{"formula": "Ga3AlN4", "sg": "Cm", "measured": "Ga3AlN4 (alloy, P63mc): band gap 3.95 eV (film, 106 nm, 300 K, spectroscopic ellipsometry)", "xc": "B3LYP", "theoretical band gap [eV]": 3.98}
{"formula": "Bi4O7", "sg": "P-1", "measured": "band gap 1.89 eV (optical gap quoted from earlier work)", "xc": "HSE06", "theoretical band gap [eV]": 2.16}
{"formula": "HfW2O8", "sg": "C2/c", "xc": "HSE06", "theoretical band gap [eV]": 5.02}
{"formula": "Ca4ZrO6", "sg": "R-3c", "xc": "HSE06", "theoretical band gap [eV]": 5.14}
{"formula": "NaAlTi3O8", "sg": "Cm", "xc": "HSE06", "theoretical band gap [eV]": 4.27}
{"formula": "CrAsS3", "sg": "C2/m", "xc": "HSE06", "theoretical band gap [eV]": 1.06}
{"formula": "CrSeCl", "sg": "Pmmn", "xc": "HSE06", "theoretical band gap [eV]": 1.05}
{"formula": "Mn2InCr3Se8", "sg": "R-3m", "xc": "HSE06", "theoretical band gap [eV]": 0.96}
{"formula": "TbZnPO", "sg": "P4/nmm", "xc": "r²SCAN", "remark": "4f levels left out", "theoretical band gap [eV]": 1.57}
{"formula": "ordered AlAs0.5P0.5", "sg": "P-4m2", "xc": "r2SCAN+rVV10", "theoretical band gap [eV]": 1.54}
{"formula": "Ba2SnTe3", "sg": "C2/c", "xc": "HSE06", "theoretical band gap [eV]": 2.21}
{"formula": "Na2Zn2O3", "sg": "P21/c", "xc": "HSE06", "theoretical band gap [eV]": 2.72}
{"formula": "CuNi3O6", "sg": "R3", "xc": "r²SCAN", "theoretical band gap [eV]": 0.00}
{"formula": "lanthanum copper oxysulfide (LaCuOS)", "sg": "P4/nmm", "measured": "band gap 3.1 eV", "xc": "HSE06", "theoretical band gap [eV]": 2.89}
{"formula": "Mg3Te2Se", "sg": "R-3m", "xc": "r2SCAN+rVV10", "theoretical band gap [eV]": 1.64}
{"formula": "BaTiOF4", "sg": "Pbcm", "xc": "HSE06", "theoretical band gap [eV]": 5.19}
{"formula": "natisite-type Li2TiGeO5", "xc": "HSE06", "theoretical band gap [eV]": 5.55}
{"formula": "wurtzite beryllium telluride", "sg": "P6_3mc", "measured": "BeTe (F-43m): band gap 2.8 eV", "xc": "HSE06", "theoretical band gap [eV]": 2.89}
{"formula": "ZnAlSbTe", "sg": "R3m", "xc": "G0W0 with spin-orbit coupling", "theoretical band gap [eV]": 2.06}
{"formula": "Sb8Te9", "sg": "R-3m", "xc": "r²SCAN", "remark": "without spin-orbit coupling", "theoretical band gap [eV]": 0.00}
{"formula": "NaSr4Ge3", "sg": "I4/mcm", "xc": "r²SCAN", "theoretical band gap [eV]": 0.00}
{"formula": "barium nickelate (BaNiO3)", "sg": "P6_3cm", "case": "no spin", "xc": "r²SCAN", "theoretical band gap [eV]": 1.68}
{"formula": "ordered GeTe0.75Se0.25", "sg": "R3m", "xc": "HSEsol", "theoretical band gap [eV]": 0.35}
{"formula": "Sc2InSe", "sg": "P6_3/mmc", "xc": "r²SCAN", "theoretical band gap [eV]": 0.00}
{"formula": "Ag2CuSbSe4", "sg": "I-4", "xc": "HSE06", "theoretical band gap [eV]": 0.30}
{"formula": "Zn2CoTa2O8", "sg": "C2/c", "xc": "HSE06", "theoretical band gap [eV]": 4.13}
{"formula": "calcite-type ferric borate", "sg": "R-3c", "xc": "HSE06", "theoretical band gap [eV]": 3.72}
{"formula": "chalcopyrite MgSnAs2", "xc": "DD-RSH-CAM with spin-orbit coupling", "theoretical band gap [eV]": 1.39}
{"formula": "TaSe5", "sg": "Cmcm", "xc": "r2SCAN+D4", "theoretical band gap [eV]": 0.00}
{"formula": "alpha-hexacelsian (barium aluminosilicate)", "xc": "DD-r2SCANH with spin-orbit coupling", "theoretical band gap [eV]": 9.09}
{"formula": "BaSn4O9", "sg": "P321", "xc": "HSE06", "theoretical band gap [eV]": 3.70}
{"formula": "alpha-LiNH2", "sg": "I-4", "xc": "HSE06", "theoretical band gap [eV]": 4.94}